| formula | space group | case | theory | remark | cell volume per atom [Å³/atom] | experimental value |
|---|---|---|---|---|---|---|
| Cs2BaZrS4 | P-3m1, #164 | - | PBE | - | 31.5 | - |
| Nb3Br8 | R-3m, #166 | +2% biaxial strain in the (0001) plane | LDA | - | 24.9 | unstrained Nb3Br8 (R-3m): volume 25.64 Å³/atom (diffraction) |
| MnSiN2 | Pna21, #33 | +3.6% biaxial strain in the (001) plane | SevenNet-0 (machine-learned potential) | - | 11.6 | unstrained MnSiN2 (Pna21): volume 10.83 Å³/atom (diffraction) |
| MoSiC2 | P3m1, #156 | - | r²SCAN | - | 11.6 | - |
| Ir2Pt2GeSi3 | Pm | - | PBEsol | - | 14.8 | - |
| Ga4TeSe2S | R3m, #160 | -1.2% biaxial strain in the (0001) plane | CHGNet 0.3.0+D3(BJ) (machine-learned potential) | - | 23.6 | - |
| BaAl4 | I4/mmm, #139 | - | PBE+D3 | - | 23.2 | - |
| Sr2CdAlBi4 | I-4m2, #119 | -3% biaxial strain in the (001) plane | CHGNet 0.3.0 (machine-learned potential) | doubtful: it relaxed to a cell whose proportions differ from the given one's by over 8% | 31.1 | - |